* Ca3MgGe2 (space group Pn-3m): PBEsol K0 39 GPa
* β-MoB (space group Cmcm): PBEsol resistivity ρ at 300 K 12.6 μΩ cm [measured: resistivity = 25 μΩ cm (β, 298 K)]
* hexagonal close-packed Ag, at 4.5 GPa: r2SCAN resistivity ρ at 300 K 1.7 μΩ cm [measured: Ag (fcc, Fm-3m) at ambient pressure: resistivity = 1.6 μΩ cm (293 K)]
* Ti (space group P6/mmm): MEAM (force field) (remark: without LO-TO splitting) highest-frequency Γ mode without LO–TO splitting 254 cm-1
* ordered Ta0.5Nb0.5C (space group P-6m2, no. 187): PET-MAD-S 1.6 (machine-learned potential) K0 245 GPa
* GaSb, +1.2% biaxial strain in the (001) plane: PBEsol aggregate shear-wave velocity VS 2.361 km/s, θD from elastic constants 254.1 K [measured: GaSb (F-43m): Debye temperature = 269 K (from the low-temperature elastic constants, on a single crystal); unstrained GaSb (F-43m): transverse speed of sound = 2.52 km/s]
* rock-salt SrS (space group Fm-3m), -1.2% uniaxial strain along [111]: PBEsol (remark: without LO-TO splitting) highest-frequency Γ mode without LO–TO splitting 188 cm-1 [measured: unstrained SrS (Fm-3m): zone-centre TO phonon = 185 cm⁻¹]
* ZnGeN2 (space group R-3m): mBJ theoretical minimum vertical band gap 2.466 eV [measured: ZnGeN2 (orthorhombic, Pna21): band gap = 3.3 eV (direct)]
* NiAs-type IrSn, -0.8% biaxial strain in the (0001) plane: PBEsol out-of-plane strain ε⊥ for the (0001) orientation 0.693 %
* antifluorite Na2S (space group Fm-3m, no. 225): GW (G0W0 from PBEsol) theoretical minimum vertical band gap 4.147 eV
* Ca2AsCl (space group R-3m, no. 166): PBEsol second-order elastic constant C13 20.80 GPa, second-order elastic constant C33 49.19 GPa, second-order elastic constant C44 19.33 GPa, ν_VRH 0.256, vL (polycrystal) 4.545 km/s, aggregate shear-wave velocity VS 2.602 km/s
* B2PN (space group Cm, no. 8): PET-OMAD-S (machine-learned potential) E_f -0.38 eV per atom
* alpha-B (space group R-3m): HSE06@PBE theoretical minimum vertical band gap 2.278 eV [measured: B (amorphous): smallest direct gap = 1.38 eV (film, from spectral dependence of imaginary permittivity, optical constants)]
* InAl2As3 (space group P3m1): PBE volume per atom 25.4 Å³ per atom
* half-Heusler TaFeSb (space group F-43m): PBEsol E_f -0.36 eV per atom
* Rb2PtC2 (space group P-3m1, no. 164): PBEsol E_f -0.02 eV per atom